Calculated properties

formula; symmetry; system; functional; calculated bandgap energy [eV]; expt.
ZrNiAgAl; P-6m2; -; HSE06; 0.0; -
Ti3NiRh2; P4/mmm; on the lattice of Ti3IrRh2; PBEsol+SOC; 0.0; -
Pb₆CdS₇; I4/mmm; -; r²SCAN+rVV10; 0.9; -
BaPdTe; I4₁md; -; HSE06; 1.0; -
chalcopyrite BeGeN₂; -; +1.6% biaxial strain in the (100) plane, other dimensions held; HSE06; 4.3; unstrained BeGeN2 (Pmc21): band gap = 4.9 eV (powder, diffuse reflectance)
ZrNbRe2; P4/mmm; +3.38% shear strain between [100] and [001]; TPSS; 0.0; -
8H-zinc sulfide; P6₃mc; -; HISS+SOC; 3.9; band gap = 3.83 eV (8H)
Ti₂GeSi; Pmma; -; PBEsol; 0.0; -